{"formula": "Ge₂SeTe", "sg": "R3m, #160", "xc": "rVV10", "remark": "without LO-TO splitting", "highest zone-center phonon frequency [cm⁻¹]": 199}
{"formula": "Zr₂Te₃SeCl₄", "sg": "Cm, #8", "case": "[100], [010] shear strain component = +4.5%", "xc": "r2SCAN", "remark": "without LO-TO splitting", "highest zone-center phonon frequency [cm⁻¹]": 281}
{"formula": "M-type LuTaO4", "sg": "C2/c", "case": "-1.6% biaxial strain in the (001) plane", "xc": "r2SCAN", "remark": "without LO-TO splitting", "highest zone-center phonon frequency [cm⁻¹]": 838}
{"formula": "BiSbO4", "sg": "I41/a", "xc": "SG4", "remark": "without LO-TO splitting", "highest zone-center phonon frequency [cm⁻¹]": 690, "measured": "BiSbO4 (C2/c): highest zone-centre phonon = 783 cm⁻¹ (powder, Raman)"}
{"formula": "In₃AlAs₂Sb₂", "sg": "P3m1, #156", "case": "under uniaxial strain of +1% in the [0001] direction", "xc": "GAM", "remark": "without LO-TO splitting", "highest zone-center phonon frequency [cm⁻¹]": 304}
{"formula": "CaAlGaPo₄", "sg": "I222, #23", "xc": "HSE06", "remark": "without LO-TO splitting", "highest zone-center phonon frequency [cm⁻¹]": 293}
{"formula": "Zr₃MoIn₂C₂", "sg": "P3m1, #156", "xc": "PBEsol", "remark": "without LO-TO splitting", "highest zone-center phonon frequency [cm⁻¹]": 606}
{"formula": "Sr₂PtRh₃", "sg": "R-3m, #166", "xc": "PBEsol", "remark": "without LO-TO splitting", "highest zone-center phonon frequency [cm⁻¹]": 223}
{"formula": "TaIrAuNi", "sg": "I-4m2, #119", "xc": "HSE06", "remark": "without LO-TO splitting", "highest zone-center phonon frequency [cm⁻¹]": 202}
{"formula": "Cs2H2FCl3", "sg": "Fmm2", "xc": "PBEsol", "remark": "without LO-TO splitting", "highest zone-center phonon frequency [cm⁻¹]": 2605}
{"formula": "TaTiN₂", "sg": "P31m, #157", "xc": "PBEsol", "remark": "without LO-TO splitting", "highest zone-center phonon frequency [cm⁻¹]": 709}
{"formula": "Ru2Ge3", "sg": "P-4c2", "case": "at 12 GPa", "xc": "PET-MAD-S 1.6 (machine-learned potential)", "remark": "without LO-TO splitting", "highest zone-center phonon frequency [cm⁻¹]": 349}
{"formula": "Mg₅HgS₂Se₂Te₂", "sg": "P1, #1", "xc": "PBEsol", "remark": "without LO-TO splitting", "highest zone-center phonon frequency [cm⁻¹]": 338}
{"formula": "CaIrCu", "sg": "Imma, #74", "xc": "PET-OMAD-S (machine-learned potential)", "remark": "without LO-TO splitting", "highest zone-center phonon frequency [cm⁻¹]": 246}
{"formula": "In₃Ga", "sg": "Pm-3m, #221", "case": "same cell size and shape as Mg₃Ga", "xc": "r2SCAN", "remark": "without LO-TO splitting", "highest zone-center phonon frequency [cm⁻¹]": 177}
{"formula": "CuIrGa₂", "sg": "Fm-3m, #225", "xc": "PBEsol", "remark": "without LO-TO splitting", "highest zone-center phonon frequency [cm⁻¹]": 188}
{"formula": "InAlSe₃", "sg": "C2/m, #12", "case": "under 3 GPa pressure", "xc": "HSE06+D3(BJ)", "remark": "without LO-TO splitting", "highest zone-center phonon frequency [cm⁻¹]": 418}
{"formula": "HfTi₂GeO₈", "sg": "Imm2, #44", "xc": "PBEsol", "remark": "without LO-TO splitting", "highest zone-center phonon frequency [cm⁻¹]": 801}
{"formula": "Co₄NiPd₃Si₄", "sg": "I-42m, #121", "xc": "PET-OMat-S (machine-learned potential)", "remark": "without LO-TO splitting", "highest zone-center phonon frequency [cm⁻¹]": 439}
{"formula": "Ge₇Sn", "sg": "Cm, #8", "xc": "GFN1-xTB (tight binding)", "remark": "without LO-TO splitting", "highest zone-center phonon frequency [cm⁻¹]": 242, "measured": "Ge0.875Sn0.125 (alloy, diamond cubic, biaxially strained, Fd-3m): highest zone-centre phonon = 295 cm⁻¹ (film, 125 K, Raman spectroscopy)"}
{"formula": "LaAuZnP₂", "sg": "P3m1, #156", "case": "same cell size and shape as LaAuZnAs₂", "xc": "r2SCAN", "remark": "without LO-TO splitting", "highest zone-center phonon frequency [cm⁻¹]": 252}
{"formula": "LiNbIrIn", "sg": "F-43m, #216", "xc": "BEEF-vdW", "remark": "without LO-TO splitting", "highest zone-center phonon frequency [cm⁻¹]": 450}
{"formula": "AgAuCaGeTe4", "sg": "I-4", "xc": "r2SCAN", "remark": "without LO-TO splitting", "highest zone-center phonon frequency [cm⁻¹]": 210}
{"formula": "wolframite-type MgMoO₄", "case": "-3.6% (001) biaxial strain, out-of-plane dimension fixed", "xc": "PBEsol", "remark": "without LO-TO splitting", "highest zone-center phonon frequency [cm⁻¹]": 935}